crystal	space group	system	functional	remark	result	measured
Y2PtZn	P4/mmm	+1% biaxial strain in the (001) plane, other dimensions held	SevenNet-l3i5 (machine-learned potential)	-	lowest optical phonon at the zone centre (negative if imaginary) 64.27 cm⁻¹	-
alpha-quartz SiO2	#154	uniaxial strain ∥ [0001]: +3%, transverse dimensions constant	GGA-PBE	without LO-TO splitting	top optical phonon 1147 cm-1	unstrained SiO2 (P3221): highest zone-centre phonon 1157 cm⁻¹ (1.5 K, infrared reflectivity fit)
LiCu3O2	R-3m	-	HSE	-	calculated smallest direct gap 2.679 eV	-
Pb7 S1 Se3 Te3	#8	-	GGA-PBEsol	doubtful: the gap is so narrow that the bands may be inverted	hole mass (harmonic mean over directions) 0.109 m_e	-